First-principles data

Calculations on monoclinic gallium orthoniobate (GaNbO₄) (C2/m, monoclinic) with r2SCAN (remark: doubtful) yield a reciprocal of the direction-averaged inverse hole effective mass of 2.321 m0.
With SevenNet-0 (machine-learned potential), we obtain for orthorhombic Co₄PtFe (Pmm2, orthorhombic) a VRH shear modulus G of 73.37 GPa, an aggregate Young's modulus Y (VRH) of 200.9 GPa, a Poisson's ratio (Voigt–Reuss–Hill average) of 0.369, an isotropic aggregate V_P of 5.572 km/s, a transverse elastic wave velocity in the polycrystal of 2.539 km/s and a Debye temperature derived from elastic moduli of 373.9 K.
With HISS, we obtain for tetragonal Bi₂OS₂ (P4/nmm, tetragonal) a theoretical VBM–CBM gap of 1.45 eV. As measured, it has a band gap of 0.99 eV (tetragonal layered, CeOBiS2 type, powder, diffuse reflectance).
Calculations on Ga6AlBN4As4 (P1) (+3% biaxial strain in the (001) plane) with vdW-DF2 (remark: doubtful: this method may have relaxed the cell to another structure than the given one) yield an average volume per atom of 18.1 Å^3/atom.
With PBEsol, we obtain for orthorhombic plutonium monosilicide (PuSi) (Pnma, orthorhombic) a net spin moment of 2.87 μB per atom. When PuSi (Pnma) is measured, the saturation moment per atom is 0.165 μB (saturation magnetisation).
Calculations on cubic Na₃AuTe₂ (I4₁32, cubic) with SevenNet-0 (machine-learned potential) yield an isotropic aggregate V_P of 2.098 km/s, a transverse elastic wave velocity in the polycrystal of 1.081 km/s and a Debye temperature derived from elastic moduli of 112.9 K.
Calculations on tetragonal strontium hafnium oxide (under uniaxial strain of +1.5% in the [110] direction) with SCAN+rVV10 (remark: doubtful) yield a reciprocal of the direction-averaged inverse hole effective mass of 2.195 m0.
Calculations on triclinic C₁₂H₈N₂Se₄ (P1̄, triclinic) with rVV10 (remark: without LO-TO splitting) yield a highest optical phonon frequency at Γ of 3115 1/cm.
Calculations on trigonal Ce₂HfO₆ (P3̄m1, trigonal) (under uniaxial strain of -3% in the [0001] direction) with LDA yield a theoretical VBM–CBM gap of 1.76 eV.
Calculations on tetragonal FeGa₅ (I4/mcm, tetragonal) with PET-OMat-S (machine-learned potential) yield an elastic stiffness constant C44 of 21.73 GPa, a Poisson's ratio (Voigt–Reuss–Hill average) of 0.305, an isotropic aggregate V_P of 4.286 km/s, a transverse elastic wave velocity in the polycrystal of 2.268 km/s and a Debye temperature derived from elastic moduli of 297.8 K.
Calculations on trigonal Hg₈SSe₇ (P3m1, trigonal) with Stillinger-Weber (force field) yield a VRH shear modulus G of 19.41 GPa, an aggregate Young's modulus Y (VRH) of 51.94 GPa, an elastic stiffness constant C11 of 80.94 GPa, an elastic stiffness constant C12 of 41.87 GPa, an elastic stiffness constant C13 of 37.76 GPa and an elastic stiffness constant C33 of 84.66 GPa.
Calculations on trigonal CuAg₃Au₃In₅ (P3m1, trigonal) with AM05 (remark: doubtful: it includes the strain energy of another functional's geometry) yield a formation energy per atom of -0.01 eV atom⁻¹.
Calculations on cubic Zr₄Au₄AlGa₃ (P4̄3m, cubic) (under uniaxial strain of +3% in the [001] direction, other dimensions fixed) with HSE06 yield a strong-absorption edge at α = 10 × 10⁴ cm⁻¹ of 1.294 eV, a reflectance (589 nm) of 47.49 %, a n(589 nm) of 5.023, an extinction coefficient κ (λ = 589 nm) of 1.411, a n(193 nm) of 1.369 and an extinction coefficient κ (λ = 193 nm) of 2.040.
With PET-MAD-S 1.6 (machine-learned potential), we obtain for monoclinic RbGaP (C2/m, monoclinic) a lowest q = 0 optical phonon frequency ν_opt (minus sign if imaginary) of 66.33 1/cm.
Calculations on rhombohedral lithium metaniobate (LiNbO₃) (R3̄c, rhombohedral) (in the LiUO₃ lattice) with PBEsol+SOC yield a theoretical minimum direct band gap of 1.787 eV. In experiments on unstrained LiNbO3 (R3c), the smallest direct gap is 4.3 eV (single crystal, 298 K, direct transition).
Calculations on cubic AuRh₇ (Fm3̄m, cubic) (under uniaxial strain of +1.2% in the [110] direction) with r²SCAN+rVV10 yield an electronic density of states near the Fermi level (within about 0.2 eV) of 1.580 states/eV per atom, an E(ε) − E(0) of 2.073 meV atom⁻¹ and a uniaxial tensile stress (negative in compression) of 3.896 GPa.
With HSE06, we obtain for orthorhombic Co₆GaAl₅ (Cmmm, orthorhombic) a formation energy per atom of -0.40 eV atom⁻¹.
With HSE06+D3, we obtain for AlAsSiS (P3m1) (-1% biaxial strain in the (0001) plane) an electron effective mass m* of 0.55 m0.
With PBEsol, we obtain for TaWMo2C4 (P3m1) (at 1.5 GPa) an electronic density of states near the Fermi level (within about 0.2 eV) of 0.341 states/eV per atom.
Calculations on Rb2Ga2As2O (C2/m) (on the lattice of Rb2In2As2O) with PBEsol+D3(BJ) yield a theoretical VBM–CBM gap of 0.61 eV.
With SevenNet-l3i5 (machine-learned potential), we obtain for tetragonal Fe₄IrCoSi₂ (P4̄m2, tetragonal) (remark: without LO-TO splitting) a highest optical phonon frequency at Γ of 354 1/cm.
With vdW-DF-cx, we obtain for orthorhombic HfTi₅Ga₂O₂ (Amm2, orthorhombic) a theoretical VBM–CBM gap of 0.00 eV.
With HSE06, we obtain for Ge2TeS3 (C2) (+1% uniaxial strain along [010], other dimensions held) a theoretical VBM–CBM gap of 2.65 eV.
Calculations on rhombohedral LaGaB₂O₆ (R3̄, rhombohedral) with SevenNet-0 (machine-learned potential) yield a bulk elastic modulus of 137 GPa.
Calculations on Co7Ni5 (Pmm2) (+3% uniaxial strain along [001]) with r2SCAN yield a net spin moment of 1.34 μB per atom.
Calculations on tetragonal La₄Al₂O (I4/mmm, tetragonal) (in the La₄In₂O lattice) with LDA yield an electronic density of states near the Fermi level (within about 0.2 eV) of 0.887 states/eV per atom.
Calculations on orthorhombic Sr₂ZnPBi (Cmc2₁, orthorhombic) with r2SCAN yield a formation energy per atom of -0.95 eV atom⁻¹.
Calculations on cubic NaBaHgBi (F4̄3m, cubic) with vdW-DF-C09 (remark: doubtful: it includes the strain energy of another functional's geometry) yield a formation energy per atom of -0.66 eV atom⁻¹.
With rev-vdW-DF2, we obtain for rhombohedral graphite (C) (R-3m) (-1.2% uniaxial strain along [1-100]) (remark: doubtful: the cells may differ in a second way, such as a distortion that only some of them made, so their differences needn't come from the stated change) a lattice parameter a of 2.445 angstrom, a c lattice constant of 9.979 angstrom, a D_calc of 2.302 g/cm3, an average nearest-neighbour interatomic distance of 1.410 angstrom, a d_min(C–first shell) of 1.410 angstrom and a distance from carbon to the furthest atom in its first coordination sphere of 1.420 angstrom. In experiments on unstrained C (phase not stated), the density is 3.52 g/cm³ (denser of two forms listed). In experiments on unstrained C (rhombohedral graphite, R-3m), a = 2.461, c = 10.062 Å.
Calculations on orthorhombic Ag₆Pd₂Sn₃Sb (Pmm2, orthorhombic) with LDA yield an electronic density of states near the Fermi level (within about 0.4 eV) of 0.440 states/eV per atom.
With PBEsol, we obtain for CsKSe (P4/nmm) (on the lattice of CsTlSe) a theoretical minimum direct band gap of 2.130 eV.
Calculations on hexagonal ZrFe₆Ge₄Si₂ (P6/mmm, hexagonal) with HSE06 (remark: doubtful: this method may have relaxed the cell to another structure than the given one) yield an electronic density of states near the Fermi level (within about 0.4 eV) of 0.266 states/eV per atom and a maximum local spin moment of 2.897 μB.